hexagonal CsHg(NO₃)Br₂ (P6₃/mmc, No. 194)
functional: r2SCAN+rVV10
volume: 23.2 Å³/atom

MgAl2C2 (P-3m1)
functional: r²SCAN
volume: 11.0 Å³/atom

monoclinic argentic oxide (P2₁/c, No. 14)
functional: HSE06
volume: 14.0 Å³/atom
lab value: volume 13.33 Å³/atom (diffraction)

tetragonal Mg₃ZnTe₄ (I4̄2m, No. 121)
functional: r²SCAN
volume: 32.5 Å³/atom

Cu2BeSiSe4 (I-42m)
functional: r²SCAN
volume: 19.7 Å³/atom

tetragonal La₂Cu₂In (P4/mbm, No. 127)
functional: r²SCAN
volume: 24.3 Å³/atom
lab value: volume 24.39 Å³/atom (diffraction)

rhombohedral Pu₂Al₃Ge (R3̄m, No. 166)
functional: r²SCAN
volume: 19.8 Å³/atom

monoclinic SmNi₃Zn₉ (C2/m, No. 12)
functional: r²SCAN
volume: 14.2 Å³/atom

monoclinic Sc₂PdGe (P2₁/m, No. 11)
functional: r²SCAN
volume: 19.1 Å³/atom

hexagonal ErCuPb (P6₃mc, No. 186)
functional: r²SCAN
volume: 21.8 Å³/atom

rhombohedral Ba₂PtCu (R3m, No. 160)
functional: rev-vdW-DF2
volume: 35.5 Å³/atom

orthorhombic Ti₄V₃Mn₅ (Amm2, No. 38)
functional: r²SCAN
volume: 14.2 Å³/atom